Q: What does r2SCAN meta-GGA give for rhombohedral barium hexafluororhodate(IV) (space group R-3m)?
A: The atomic volume is 15 Å^3/atom.

Q: What does HSE06 under pressure (with r2SCAN's cells and pressures) give for hexagonal calcium selenide (space group P63/mmc)?
A: The derivative of the minimum direct HSE06 bandgap with respect to ln V is 1.50 eV.

Task: estimate the DFT (PBE) result for trigonal Ti2CrH6 (space group P-3m1).
Answer: maximum atomic magnetic moment μ_max 1.22 μB, magnetization 0.00 T, absolute value of the spin polarization at EF 0.0 % and energy advantage of parallel spin alignment over the best alternative arrangement -48 meV per magnetic atom

Q: What does PBE force theorem, Monte Carlo give for Heusler Co2MnSi (space group Fm-3m) (transition: Curie)?
A: The TC (magnetic force theorem) is 1047 K.
As measured, Co2MnSi (Fm-3m) has a Curie temperature of 985 K.

Q: What does HSE06 hybrid DFT give for orthorhombic Cu3PSeS3 (space group Pmn21)?
A: The net spin moment is 0.0 μB/atom.

Task: estimate the r2SCAN meta-GGA result for L12 Pt3Zn.
Answer: E_f -0.4 eV/atom

Task: estimate the DFT (PBE) result for tetragonal Li2Y2Ag (space group P4/nmm).
Answer: atomic volume 24 Å^3/atom

Task: estimate the r2SCAN meta-GGA result for orthorhombic LaScS3 (space group Pnma).
Answer: E_f -2.4 eV/atom

Task: estimate the r2SCAN+rVV10 result for tetragonal Ca2FeO3Br (space group I4mm).
Answer: net spin moment 0.0 μB/atom

Task: estimate the HSE06 hybrid DFT result for rhombohedral CrMoCl6 (space group R3).
Answer: calculated VBM–CBM gap 2.6 eV

Task: estimate the HSE06 hybrid DFT result for tetragonal K3Ni2PdF9 (space group P4/mmm).
Answer: Eg (HSE06) 3.40 eV

Q: What does r2SCAN meta-GGA give for LiIrGe4 (space group I4/mcm)?
A: The density is 8.59 g/cm^3, the cohesive energy is 4.28 eV/atom and the density of states at the Fermi level is 0.15 per eV per atom.